First-principles data

Task: estimate the HSE06 result for intermetallic MoPt7 (space group P-6m2, hexagonal).
Answer: lowest optical phonon at the zone centre (negative if imaginary) 18.92 cm⁻¹

Task: estimate the r²SCAN result for Ag8Fe (space group I4/mmm) (remark: not the ground state).
Answer: net moment 0.34 μB per atom

Task: estimate the PET-MAD-S 1.6 (machine-learned potential) result for the cobalt vanadium oxide CoVO4 (space group Cmmm, orthorhombic) (biaxially strained by +1% in the (100) plane).
Answer: energy relative to the unstrained cell 3.556 meV/atom and mean in-plane stress, positive in tension 6.003 GPa

Task: estimate the r2SCAN+rVV10 result for hexagonal Ge2Bi2Te5 (space group P-3m1).
Answer: calculated band gap 0.76 eV

Task: estimate the PBEsol result for Fe2AlB2 MAB phase.
Answer: density of states within about 0.2 eV of the Fermi level 0.507 states/eV per atom, spin polarisation near the Fermi level -11.36 % and largest spin moment on one atom 1.209 μB
Measurements on it find an ordered moment of 1.19 μB (powder, for Fe, 2 K, saturation magnetization per Fe atom).

Q: What does r²SCAN give for Ta3Al (space group P4/mmm) (remark: doubtful)?
A: The mean Fermi velocity is 3.700 10⁵ m/s.

Task: estimate the MACE-MPA-0 (machine-learned potential) result for the barium scandium gallium oxide BaScGa2O6 (space group R-3, rhombohedral).
Answer: elastic constant C44 12.94 GPa, Poisson's ratio (Hill average) 0.359, longitudinal speed of sound in a polycrystal 5.559 km/s, transverse speed of sound in a polycrystal 2.608 km/s and elastic Debye temperature 348.1 K

Q: What does PBEsol give for the lead zinc selenide PbZn5Se6 (space group P3m1, trigonal)?
A: The hole mass (harmonic mean over directions) is 0.408 m_e.